PBEsol predicts that LuAP (#167) has a formation energy of -3.33 eV/atom.
PET-OMat-S (machine-learned potential) predicts that MnP-type ZrTe (Pnma) has a volume per atom of 24.7 A^3/atom. As measured, it has a volume of 24.20 Å³/atom (293 K, diffraction).
rev-vdW-DF2 gives Hf2InN (R-3m) (remark: without LO-TO splitting) a highest phonon wavenumber at q = 0 (without LO–TO splitting) of 531 cm-1.
r2SCAN predicts that Sc3Hf2AlRh6 (Immm) (-2.4% biaxial strain in the (010) plane) has a volume per atom of 16.3 A^3/atom.
HSE06 predicts that Mn3CdTe4 (P-43m) (remark: not the ground state) has a formation energy of -0.69 eV/atom.
r2SCAN predicts that MgCdZn3S5 (R3m) (-2% biaxial strain in the (0001) plane) (remark: without LO-TO splitting) has a highest phonon wavenumber at q = 0 (without LO–TO splitting) of 411 cm-1.
PBEsol gives the Ag-Cu-Al compound Ag4CuAl5 (#123) a lowest Γ-point phonon frequency excluding acoustic modes (imaginary reported as negative) of 12.55 cm-1.
HSE06 predicts that the Ti-Ag-Al compound TiAgAl2 (#225) (remark: doubtful: it includes the strain energy of another functional's geometry) has a formation energy of -0.03 eV/atom.